* MgGeN2 [P3m1]: DFT-PBEsol bulk modulus B0 138 GPa
* AlB2-type vanadium diboride: DFT (r2SCAN) bulk modulus B0 296 GPa [experiment: bulk modulus = 262 GPa (high-pressure X-ray diffraction)]
* MgCd5 [P-62m]: DFT-PBEsol bulk modulus B0 57 GPa
* L12 Pt3Sn [Pm-3m]: DFT-PBEsol bulk modulus B0 231 GPa